According to PBEsol, URhAl (P-62m) (+1.5% uniaxial strain along [0001]) has a magnetic moment of 0.61 μB/atom. In experiments on unstrained URhAl (P-62m), the saturation moment per atom is 0.35 μB (single crystal, 2 K, SQUID magnetometry).